Computed values

Crystal  Space group  Case  Method  Remark  Result  lab value
Pt4BeZn3  P4/mmm  -  DFT (r2SCAN)  -  bulk modulus 205 GPa  -
Cu2MoO4  I4_1/amd  -  r2SCAN+U  -  formation energy -1.27 eV/atom  -
PtTe  R-3m  -  DFT (r2SCAN)  -  volume 23.6 Å³/atom  volume 22.65 Å³/atom (diffraction)
MnFe3N4 (101) surface  P-4m2  -  DFT (r2SCAN)  -  surface energy 1.52 J/m2  -
Li2AgCdC8  P-6m2  -  DFT (r2SCAN)  -  net magnetic moment 0.00 μB/atom  -
K2Mg5SnO8 (10-14) surface  R-3m  -  r2SCAN+rVV10  a learned potential puts a cut that couldn't be used 0.32 J/m² lower  semilocal ionisation energy 3.62 eV; semilocal electron affinity 0.42 eV  -
NaY11Zr3TcO24  P1  -  r2SCANh  -  volume 14.5 Å³/atom  -
Mg2IrSi  P6_3/mmc  ion: Mg, by: vacancy, directions: 1  a learned potential (on structures that it relaxed and DFT didn't)  -  migration barrier for Mg by vacancies along the easiest path, by a learned potential 0.09 eV  -
Rh2O3(II)-type Al2O3  -  -  a search for hops corrected in HSE06 (with a learned potential, which alone relaxed some or all structures)  -  migration barrier for interstitial Cu along the easiest path, by HSE06 0.52 eV  -
Rb2LiAlF6  Fm-3m  -  DFT (r2SCAN)  -  bulk modulus 51 GPa  -
TiTa5Re10N24  P-1  -  DFT (r2SCAN)  -  formation energy -0.55 eV/atom  -
Tl2WO4 (023) surface  C222_1  -  r2SCAN+rVV10  -  surface energy 0.32 J/m2  -
SnV2O4  P1  -  DFT (r2SCAN)  -  density 4.60 g/cm³; energy above competing phases 145 meV/atom; cohesive energy 5.58 eV/atom  -
Ba3Ag2Sc2O5Te2  I4/mmm  -  DFT (r2SCAN)  -  bulk modulus 76 GPa  -
OsSi22O44(PO4)  C2  -  DFT (r2SCAN)  -  density 2.81 g/cm³; energy above competing phases 69 meV/atom; cohesive energy 6.32 eV/atom  -
Ag12Ti5SnS18  P1  -  hybrid DFT (HSE06)  -  calculated band gap with spin-orbit coupling 1.47 eV  -